DFT results

Crystal & Symmetry & Case & Method & Remark & Result & measured \\
\hline
BaSb$_{2}$O$_{4}$ & C2/c, No. 15 & - & r2SCAN & - & magnetic moment 0.00 μ_B/atom & - \\
RbAuBr$_{3}$ & C2/m, No. 12 & - & r2SCAN+rVV10 & - & volume per atom 32.4 Å3/atom & volume 33.93 Å³/atom (diffraction) \\
AgFe$_{5}$O$_{8}$ & F-43m, No. 216 & - & r2SCAN+U & the magnetic order is undecided & magnetic moment 1.07 μ_B/atom & - \\
MnPO$_{4}$·6H$_{2}$O & P1, No. 1 & - & r2SCAN+U+rVV10 & - & volume per atom 7.8 Å3/atom & - \\
NbFe4Al8 & I4/mmm & transition: Curie & PBE linear response & - & linear-response Curie–Weiss temperature Θ$_{CW}$ 674 K; energy width of the spin-wave dispersion from a linear-response (LR) calculation 600 meV & - \\
β-iron(II) molybdate & No. 12 & - & r2SCAN+U & - & E$_{form}$ -1.84 eV/atom & formation enthalpy -1060 kJ/mol, or -1.831 eV/atom (298 K, Kubaschewski's thermochemical tables) \\
rocksalt EuSe & - & - & PBE & - & magnetic moment 3.50 μ_B/atom & saturation moment per atom 3.35 μB (powder, saturation magnetization extrapolated to 0 K) \\
ReTiBa$_2$O$_6$ & No. 225 & - & r2SCAN & - & D$_{calc}$ 7.75 g/cm3; E$_{coh}$ 6.21 eV/atom; total DOS at the Fermi energy 0.089 per eV per atom & - \\
KMnZnAs$_{2}$ & I-4m2, No. 119 & - & r2SCAN & - & largest site-resolved magnetic moment 3.88 Bohr magnetons; saturation magnetisation μ_0M_s 0.40 T; magnitude of the spin polarisation P at the Fermi energy 100 %; energy change from FM to the most stable non-FM ordering 56.3 meV per magnetic atom & - \\
ThPdSn & Pnma, No. 62 & - & r2SCAN & - & D$_{calc}$ 10.66 g/cm3; E$_{compound}$ − E$_{competing}$ phases 95 meV/atom; E$_{coh}$ 5.29 eV/atom; total DOS at the Fermi energy 0.44 per eV per atom & - \\
CsNa$_{2}$Sb & Fm-3m, No. 225 & - & r2SCAN+rVV10 & - & D$_{calc}$ 3.90 g/cm3; E$_{compound}$ − E$_{competing}$ phases 38 meV/atom; E$_{coh}$ 1.99 eV/atom & - \\
LiAu$_{5}$O$_{8}$ & P-4m2, No. 115 & - & r2SCAN & - & bulk modulus 145 GPa & - \\
KMg$_{2}$AlSe$_{4}$ & I-42m, No. 121 & - & r2SCAN+rVV10 & - & E$_{form}$ -1.32 eV/atom & - \\
FeThTe$_{3}$ & Cmcm, No. 63 & - & r2SCAN & - & magnetic moment 0.00 μ_B/atom & - \\
PbYb$_{2}$Cl$_{6}$ & P2$_{1}$/m, No. 11 & - & r2SCAN & - & D$_{calc}$ 4.92 g/cm3; E$_{coh}$ 3.82 eV/atom; total DOS at the Fermi energy 0.78 per eV per atom & - \\
Ti2IBr3 & Pmn21 & - & r2SCAN+rVV10 & - & magnetic moment 0.00 μ_B/atom & - \\